Simulation summary

Q: What does PET-OMat-S (machine-learned potential) give for alpha-N4Si3 ((10-10)-plane biaxial strain: +0.8%)?
A: The V/N is 10.8 Å³ per atom.
Experimentally, unstrained N4Si3 (P31c) has a volume of 10.49 Å³/atom (diffraction).